Computed values

| crystal | space group | case | measured | functional | remark | result |
|---|---|---|---|---|---|---|
| orthorhombic B1 Ca1 La1 O4 | Pnma, no. 62 | - | - | r2SCAN | - | B rms displacement from equilibrium along a, ⟨u_a²⟩^(1/2), at 298 K 0.079 Å; √⟨u_b²⟩ of B at 298 K 0.091 Å; root-mean-square displacement of boron along the c axis at 298 K 0.078 Å; O rms displacement from equilibrium along a, ⟨u_a²⟩^(1/2), at 298 K 0.087 Å; √⟨u_b²⟩ of O at 298 K 0.116 Å; root-mean-square displacement of oxygen along the c axis at 298 K 0.087 Å |
| B2 VMn | - | - | - | r2SCAN | - | Raman efficiency of the strongest peak 0 ×10⁻⁹ per cm per sr; total Raman scattering efficiency S 0 ×10⁻⁹ per cm per sr |
| orthorhombic CsSb (cesium monoantimonide) | P212121, no. 19 | - | - | r2SCAN+rVV10 and r2SCAN | signs depend on the cell's orientation | d14 10.6 pC/N; d25 19.6 pC/N; d36 -3.4 pC/N |
| tetragonal B1 N3 Sr3 | P4/mmm, no. 123 | p-type transport | - | HSE06 with spin–orbit coupling | - | Seebeck coefficient (1e+18 cm⁻³ doping, 600 K) 642 μV/K; Seebeck coefficient (1e+19 cm⁻³ doping, 600 K) 444 μV/K; Seebeck coefficient (1e+20 cm⁻³ doping, 600 K) 251 μV/K; Seebeck coefficient (1e+21 cm⁻³ doping, 600 K) 77 μV/K |
| spinel MgGa2O4 | Fd-3m | - | - | r2SCAN | - | 1D u_rms(Mg) at 298 K 0.067 Å; 1D u_rms(Ga) at 298 K 0.061 Å; 1D u_rms(O) at 298 K 0.067 Å |
| monoclinic Ag3SnP7 (silver tin phosphide) | P21/m, no. 11 | - | - | r2SCAN | - | P rms displacement from equilibrium along a, ⟨u_a²⟩^(1/2), at 298 K 0.086 Å; √⟨u_b²⟩ of P at 298 K 0.084 Å; root-mean-square displacement of phosphorus along the c axis at 298 K 0.086 Å |
| rhombohedral MgO (magnesium oxide) | R-3m, no. 166 | - | MgO (rocksalt, Fm-3m): highest zone-centre phonon = 396 cm⁻¹ (single crystal, 300 K, infrared spectroscopic ellipsometry) | r2SCAN | without LO-TO splitting | highest optical phonon frequency at Γ 711 cm⁻¹ |
| rhombohedral YSF (yttrium fluorosulfide) | R-3m, no. 166 | T/K = 300 | - | r2SCAN | - | phononic part of the thermal conductivity for heat flow along the crystallographic a axis 6.4 W/mK; κ_lat (b axis) 6.4 W/mK; κL,c 5.4 W/mK |
| tetragonal As4 Cd2 Ge1 Sn1 | I-4, no. 82 | - | - | HSE06 with spin–orbit coupling | - | undoped Seebeck coefficient at 300 K -496 μV/K; undoped Seebeck coefficient at 600 K -261 μV/K; undoped Seebeck coefficient at 900 K -173 μV/K |
| orthorhombic Ag2 S1 Te1 | Cmc21, no. 36 | - | - | r2SCAN with spin–orbit coupling | The undoped crystal's own electrons and holes change the coefficient by 10 μV/K or more up to 10²⁰ per cm³ at 300 K, up to 10²⁰ at 600 K and up to 10²¹ at 900 K, and the second set's often at heavier doping and lower temperature too. Those values, of which some even have their sign reversed, hang on the overlap, and on giving electrons and holes the same relaxation time. r2SCAN can close a real gap. HSE06 gives these bands no gap | a-axis electrical conductivity per relaxation time σ/τ of the undoped material at 300 K 49 ×10¹⁸ per Ω m s; a-axis electrical conductivity per relaxation time σ/τ of the undoped material at 600 K 51 ×10¹⁸ per Ω m s; a-axis electrical conductivity per relaxation time σ/τ of the undoped material at 900 K 53 ×10¹⁸ per Ω m s; intrinsic b-axis conductivity per unit relaxation time (σb/τ) at T = 300 K 49 ×10¹⁸ per Ω m s; intrinsic b-axis conductivity per unit relaxation time (σb/τ) at T = 600 K 50 ×10¹⁸ per Ω m s; intrinsic b-axis conductivity per unit relaxation time (σb/τ) at T = 900 K 52 ×10¹⁸ per Ω m s |
| monoclinic O1 Se2 V1 Y1 | C2/m, no. 12 | T/K = 600 | - | r2SCAN | - | median mean free path of heat carriers 6.9 nm; median speed of heat-carrying phonons 2.5 km s⁻¹; median relaxation time of heat-carrying phonons 2.7 ps |
| tetragonal As2 Ni4 Sb2 Zr3 | I-42m, no. 121 | n-type carriers | - | HSE06 with spin–orbit coupling | - | Seebeck coefficient (1e+18 cm⁻³ doping, 900 K) -293 μV/K; Seebeck coefficient (1e+19 cm⁻³ doping, 900 K) -452 μV/K; Seebeck coefficient (1e+20 cm⁻³ doping, 900 K) -282 μV/K; Seebeck coefficient (1e+21 cm⁻³ doping, 900 K) -127 μV/K |